compound, symmetry, case, theory, remark, maximum zone-center phonon frequency (no LO-TO splitting) [cm^-1], measured
RhTa, "P4/mmm, no. 123", -, DFT-PBEsol, without LO-TO splitting, 200, -
AuAgIr2Lu4C2, "I4/mmm, no. 139", +3.38% [100]/[001] shear strain, MACE-MPA-0 (machine-learned potential), without LO-TO splitting, 906, -
β-Si3N4, P63/m, +1.12% shear strain between [0001] and [11-20], PET-OMAD-S (machine-learned potential), without LO-TO splitting, 1027, "unstrained Si3N4 (beta, P63/m): highest zone-centre phonon 1045 cm⁻¹ (ceramic, 300 K, micro-Raman)"
ScSb2S4Br, "C2/m, no. 12", -, BEEF-vdW, without LO-TO splitting, 301, -
rutile germanium oxide, "P42/mnm, no. 136", +3.6% [001]/[100] shear strain, hybrid DFT (HSE06), without LO-TO splitting, 868, "unstrained GeO2 (rutile, P42/mnm): highest zone-centre phonon 870 cm⁻¹ (B2g Raman)"
Rb4AuI3, Cmmm, -, MACE-MPA-0 (machine-learned potential), without LO-TO splitting, 81, -
Hf2Mo, I4/mmm, -, DFT (r2SCAN), without LO-TO splitting, 156, -
Zn3MgNa2Rb2As4, "Fmm2, no. 42", under 4.5 GPa, hybrid DFT (HSE06), without LO-TO splitting, 321, -
LaCo2B2, I4/mmm, -3% biaxial strain in the (001) plane, MACE-MPA-0 (machine-learned potential), without LO-TO splitting, 566, -
SrGeBr6, "Fm-3m, no. 225", -, HISS, without LO-TO splitting, 214, -
ZrSnTe4, P2/m, -, r²SCAN+D3(BJ), without LO-TO splitting, 199, -
ZnCs4Sb2, "R-3m, no. 166", in the Fr4ZnSb2 lattice, DFT (r2SCAN), without LO-TO splitting, 274, -